Benchmark for K2CuP4O12 (Cc)

### Density
| source | value | notes |
|---|---|---|
| r2SCAN+U | 2.93 g/cm³ | calculated |
| r2SCAN | 2.92 g/cm³ | calculated |
| lab | 2.91 g/cm³ | single crystal, X-ray diffraction |

### Volume
| source | value | notes |
|---|---|---|
| r2SCAN+U | 13.67 Å³/atom | calculated |
| r2SCAN | 13.69 Å³/atom | calculated |
| lab | 13.70 Å³/atom | diffraction |